According to DFT (PBE), an atomically thin sheet of ordered Hf0.5Zr0.5S2 (in-plane uniaxial ε = +1%, ⊥ shortest lattice translation) has an ionisation energy of 6.44 eV.
According to RPBE, Y2V2AlSb [Amm2, #38] (remark: not the ground state) has a net magnetic moment μ of 0.64 Bohr magnetons per atom.
At the DFT (PBE) level, delta-TaN [Fm-3m, #225] shows a mass density of 15.04 g cm⁻³, an average nearest-neighbor distance of 2.208 Å, an a of 4.415 Å and an average distance from the Ta site to its 6 nearest neighbors of 2.208 Å. As measured, it has a density of 15.6 g/cm³ (δ, fcc) and a = 4.385 Å (NaCl type, prepared at high pressure).
At the optB88-vdW level, NbN [F-43m, #216] (using the HfN cell parameters) (remark: without LO-TO splitting) shows a highest phonon wavenumber at q = 0 (without LO–TO splitting) of 337 cm⁻¹.
According to DFT (PBEsol), FeCo2 [P-3m1, #164] has a net magnetic moment μ of 1.86 Bohr magnetons per atom.
At the PET-OMAD-S (machine-learned potential) level, BScN2 [P-4m2, #115] shows a min. optical phonon freq. at Γ (imag. as negative) of 186.3 cm⁻¹.
According to DFT (r2SCAN), LaZn [Pm-3m, #221] has an electronic density of states near the Fermi level (within about 0.2 eV) of 0.951 states/eV per atom and a mean carrier speed at the Fermi energy of 4.413 10⁵ m/s.
According to r2SCAN+rVV10, L12 MnNi3 [Pm-3m] has a mean atomic volume of 11.1 Å³/atom. Experiment gives MnNi3 (Pm-3m) a volume of 11.60 Å³/atom (diffraction).
At the LDA+U level, WV2MoO10 [P-4] shows a net magnetic moment μ of 0.14 Bohr magnetons per atom.
According to DFT (PBEsol), SnSi5Ge6 [Pmm2, #25] (-1.5% uniaxial strain parallel to [010]) has an a of 3.992 Å, a b lattice parameter of 11.82 Å, a c-axis length of 5.664 Å, a mass density of 4.319 g cm⁻³, an average nearest-neighbor distance of 2.409 Å and a shortest Ge–neighbor distance in the first coordination shell of 2.381 Å.
At the DFT (PBE) level, SrPbZrSnO6 [Pm] shows an enthalpy of formation of -2.34 eV atom⁻¹.
At the DFT (PBE) level, TiGeO4 [Pnc2, #30] shows a mass density of 5.090 g cm⁻³, an average nearest-neighbor distance of 1.887 Å, an a of 4.892 Å, a b lattice parameter of 4.517 Å, a c-axis length of 5.447 Å and an average distance from the Ti site to its 6 nearest neighbors of 1.987 Å.
According to DFT (PBEsol), Pb2SnS2Se [Imm2, #44] (-1.5% biaxial strain parallel to (001)) has a mean atomic volume of 25.4 Å³/atom.
According to DFT (r2SCAN), TiNbC2 [R-3m] (+5.4% shear strain between [1-100] and [11-20]) has an electronic density of states near the Fermi level (within about 0.2 eV) of 0.305 states/eV per atom, a mean carrier speed at the Fermi energy of 6.391 10⁵ m/s, a strain energy E_s of 21.13 meV/atom and a shearing stress of 11.54 GPa.
According to GW (G0W0 from PBEsol), Bi2O2BrI [P4mm, #99] has a calculated bandgap of 2.56 eV. Experimentally, Bi2O2BrI (alloy, P4/nmm) has a band gap of 1.81 eV (diffuse-reflectance absorption edge).
At the PET-MAD-S 1.6 (machine-learned potential) level, cadmoselite (CdSe) (+1.6% biaxial strain parallel to (0001)) shows a strain energy E_s of 3.540 meV/atom and an average in-plane stress (tensile positive) of 1.214 GPa.
According to DFT (r2SCAN), MnCo2Ge [Fm-3m] has a bulk elastic modulus of 212 GPa.
According to DFT (PBE), CdCo4O5 [Cm, #8] (remark: doubtful: it includes the strain energy of another functional's geometry) has an enthalpy of formation of -0.71 eV atom⁻¹.
According to PBE+D3, BaCaMg4P4 [P2/m] has a calculated minimum direct band gap of 1.518 eV.
At the DFT (r2SCAN) level, AgCoNiF6 [P42nm] shows a net magnetic moment μ of 0.00 Bohr magnetons per atom.
At the PBE+D3 level, Cs2PbSnBr5Cl [Amm2] shows a hole eff. mass (directional harmonic avg.) of 0.097 mₑ.
At the DFT (PBEsol) level, BaHfS3 [P3m1, #156] shows a calculated bandgap of 1.40 eV.
According to DFT (PBE), TiCrCo4 [F-43m, #216] has an a of 6.633 Å, a mass density of 7.639 g cm⁻³, an average nearest-neighbor distance of 2.474 Å, a shortest Cr–neighbor distance in the first coordination shell of 2.749 Å and a distance from Cr to its farthest first-shell neighbor of 2.872 Å.
At the DFT (PBE) level, Sr2TlAsI2 [P-6m2] (+2.25% biaxial strain in the (0001) plane) shows an out-of-plane strain normal to (0001) of -1.240 %.